Calculated properties

YGa2 (space group P6/mmm); DFT (PBEsol); C13 46.22 GPa; C33 96.88 GPa; C44 62.71 GPa; Voigt-Reuss-Hill Poisson ratio ν_VRH 0.208; polycrystalline longitudinal sound velocity 5.051 km/s; polycrystalline transverse sound velocity 3.065 km/s
Al4N3As (space group R3m); DFT (PBEsol); volume per atom 13.0 Å³/atom
wurtzite CdS (space group P63mc), at 4 GPa; DFT (PBEsol); lowest q = 0 optical phonon frequency ν_opt (minus sign if imaginary) 28.90 cm^-1; mean κ_lat (T = 300 K) 7.202 W/m-K; lattice thermal conductivity perpendicular to the c axis at 300 K 6.861 W/m-K; lattice contribution to the c-axis thermal conductivity at 300 K 7.885 W/m-K; orientation-averaged phonon thermal conductivity at 300 K for isotopically pure material 7.427 W/m-K [measured: CdS (P63mc) at ambient pressure: thermal conductivity 20 W/(m K) (along c, 300 K); CdS (greenockite, P63mc) at ambient pressure: thermal conductivity 14 W/(m K) (in the basal plane); CdS (hexagonal, P63mc) at ambient pressure: thermal conductivity 15.9 W/(m K) (single crystal, 298 K)]
cubic perovskite CsCaF3 (space group Pm-3m), under 4 GPa; HSE06 hybrid DFT; calculated Eg 9.69 eV
ScAl2N3 (space group P3m1), +2% uniaxial strain along [0001]; DFT (PBEsol); a 3.180 Å; unit-cell parameter c 8.106 Å; theoretical density 3.297 g/cm^3; mean nearest-neighbour distance 1.941 Å; minimum first-shell distance around N 1.916 Å; longest N bond length in the first coordination shell 2.157 Å
Na (space group Im-3m); DFT (PBEsol); density of states within about 0.2 eV of the Fermi energy 0.458 states/eV per atom; mean Fermi velocity ⟨vF⟩ 10.70 10⁵ m/s; orientationally averaged unscreened plasma frequency 6.027 eV; bulk resistivity × MFP, directional mean 13.99 10⁻¹⁶ Ω m² [measured: plasma energy 5.71 eV (bcc, optical)]
β-SiC, ε_biax = +3% in the (110) plane; revPBE+D3; average electron effective mass 0.30 m_e [measured: unstrained SiC (zincblende, F-43m): electron mass 0.31 m_e]
CsAu (space group Pm-3m), ε_biax = -1% in the (001) plane; HSE06 hybrid DFT; calculated direct band gap 1.455 eV
2H-Ag, uniaxial strain ∥ [1-100]: +3%; SCC-DFTB (tight binding); volume per atom 19.4 Å³/atom [measured: unstrained Ag (P63/mmc): volume 17.81 Å³/atom (diffraction)]
alpha-LiAlO2 (space group R-3m); HSE06@PBE; calculated Eg 8.29 eV
Ru3Pt (space group P-6m2); DFT (PBEsol); density of states within about 0.2 eV of the Fermi energy 0.800 states/eV per atom; mean Fermi velocity ⟨vF⟩ 5.078 10⁵ m/s; orientationally averaged unscreened plasma frequency 6.809 eV; basal-plane Drude plasma energy ħω_p 7.546 eV; Drude plasma energy ħω_p along the c axis 5.022 eV; bulk resistivity × MFP, directional mean 6.290 10⁻¹⁶ Ω m²
hcp Mg (space group P63/mmc); PBE+SOC; density of states within about 0.2 eV of the Fermi energy 0.414 states/eV per atom; mean Fermi velocity ⟨vF⟩ 9.953 10⁵ m/s